Computed values

compound, space group, system, functional, remark, result, lab value
In3AsO4, "P6_3, hexagonal", -, r²SCAN, -, elastic constant C13 9.72 GPa; elastic constant C33 43.27 GPa; elastic constant C44 16.52 GPa; Poisson's ratio (Hill average) 0.172; longitudinal speed of sound in a polycrystal 2.498 km/s; transverse speed of sound in a polycrystal 1.572 km/s, -
FeRuRhGe, F-43m, -, vdW-DF2, -, lowest optical phonon at the zone centre (negative if imaginary) 148.5 cm⁻¹, -
GeC, "R-3m, rhombohedral", under biaxial strain of -1% in the (0001) plane, HSE, -, computed smallest direct gap 2.947 eV, -
B1 ScN, -, under biaxial strain of -1.5% in the (110) plane, GGA-PBEsol, without LO-TO splitting, highest zone-center phonon frequency 353 cm-1, "ScN (Fm-3m): highest zone-centre phonon = 340.7 cm⁻¹ (film, spectroscopic ellipsometry)"
AlIn5Sb6, "P3m1, trigonal", -, HSE, -, computed smallest direct gap 0.561 eV, -
Rh3HfB, "Pm-3m, cubic", -, GGA-PBEsol, -, lowest optical phonon at the zone centre (negative if imaginary) 107.5 cm⁻¹, -
Ga7P5Sb2, R3m, on the lattice of In7P5Sb2, GGA-PBEsol, without LO-TO splitting, highest zone-center phonon frequency 278 cm-1, -
Al2Mo3V3C4, "P-3m1, trigonal", -, PET-OMat-S (machine-learned potential), -, shear modulus (Hill average) 114.8 GPa; Young's modulus (Hill average) 288.9 GPa; elastic constant C11 335.4 GPa; elastic constant C12 102.2 GPa; elastic constant C13 146.7 GPa; elastic constant C33 329.4 GPa, -